DFT results

Within HSE06@PBE, InB5N6 (space group Amm2, orthorhombic) is found to have a theoretical E_g^dir of 2.233 eV. HfSi3O8 (space group C2/m, monoclinic) (on the lattice of GeSi3O8) was studied in HSE06@PBE, where its theoretical E_g^dir equals 5.728 eV. HfZrSnO6 (space group P3m1, trigonal) (at 5 GPa) was studied in HSE06@PBE, where its theoretical E_g^dir equals 4.790 eV. magnesium silicon nitride (space group R3m, rhombohedral) was studied in GW (G0W0 from PBE), where its theoretical E_g^dir equals 3.127 eV. Measurements on MgSiN2 (Pna21) find a smallest direct gap of 6.35 eV (film, optical transmittance). Within HSE06+D3(BJ)-ATM, MgScGaSnN4 (space group Pm, monoclinic) (+2.4% biaxial strain in the (100) plane) is found to have a theoretical E_g^dir of 2.306 eV. Within PBE, Mn4SeTe3 (space group P4mm) is found to have a theoretical E_g^dir of 0.727 eV. Within B3LYP, ordered Ga0.25Al0.75N (space group Cm, monoclinic) is found to have a theoretical E_g^dir of 5.385 eV. When Ga0.25Al0.75N (alloy, wurtzite, P63mc) is measured, the band gap is 5.25 eV (film, 300 K, deep-UV photoluminescence). Within HSE03, Bi2Te3 (space group Pnma) is found to have a theoretical E_g^dir of 0.972 eV. Experimentally, Bi2Te3 (R-3m) has a smallest direct gap of 0.18 eV. Within HSE06, LaYAl2O6 (space group R32, rhombohedral) (-3% biaxial strain in the (10-10) plane) (remark: doubtful: the cells may differ in a second way, such as a distortion that only some of them made, so their differences needn't come from the stated change) is found to have a theoretical E_g^dir of 5.495 eV. Cd2Ge2N3Cl3 (space group R3, rhombohedral) was studied in PBEsol, where its theoretical E_g^dir equals 1.128 eV. orthorhombic BaCl2 (space group Pnma) was studied in HSE06@PBE, where its theoretical E_g^dir equals 6.358 eV. ordered Cd0.5Zn0.5S (space group R3m, rhombohedral) was studied in HSE06@PBE, where its theoretical E_g^dir equals 2.376 eV. Within HSE06@PBE, Ge2Si (space group P3m1) (+1.5% uniaxial strain along [11-20]) is found to have a theoretical E_g^dir of 0.955 eV. orthorhombic Bi2Se3 (space group Pnma) was studied in HSE06@PBE, where its theoretical E_g^dir equals 1.389 eV. Experimentally, Bi2Se3 (quintuple-layer structure, R-3m) has a band gap of 0.3 eV (ARPES). Within PBEsol, a two-dimensional (2D) nanosheet of MoSSe is found to have a theoretical E_g^dir of 1.687 eV. Mg2TiSiO6 (space group R3, rhombohedral) (+1.6% biaxial strain in the (10-10) plane, other dimensions held) was studied in PBE, where its theoretical E_g^dir equals 3.317 eV.